First-principles data

ZnBeSi2N4 (P21) by r2SCAN -> total magnetic moment per atom 0.0 μB per atom
monoclinic Ba4IrO7 (C2) by r2SCAN -> cell volume per atom 17 Å^3/atom
cubic ordered GaSb0.125As0.875 (F-43m) by a search for surface states (r2SCAN) -> calculated extent of unoccupied surface states into the band gap 0.00 eV, calculated energy by which filled surface states extend into the bandgap 0.00 eV, calculated portion of the bandgap spanned by surface states 0.00 eV
Ni2GeSb (P-6m2) by r2SCAN -> elastic shear modulus 54 GPa, modulus of elasticity in tension 144 GPa
monoclinic PbCdI4 (P21/c), ion: Mn2+ by a hybrid's calculation of manganese's light (HSE06 ΔSCF on r2SCAN+U's structure, scaled to measurement) -> luminescence energy of divalent manganese 2.22 eV
monoclinic Hf6W3Mo2Re6Zn (C2) by r2SCAN -> E_form -0.3 eV/atom
trigonal Na6AlB26N26H6(BH4)3 (P3) by r2SCAN+rVV10 -> mass per unit volume 1.82 g/cm^3, energy relative to competing phases 52 meV per atom, cohesive energy 5.50 eV/atom
RbLi2Bi2SbTe3Se3 (C2/m) by r2SCAN+rVV10 -> E_form -0.7 eV/atom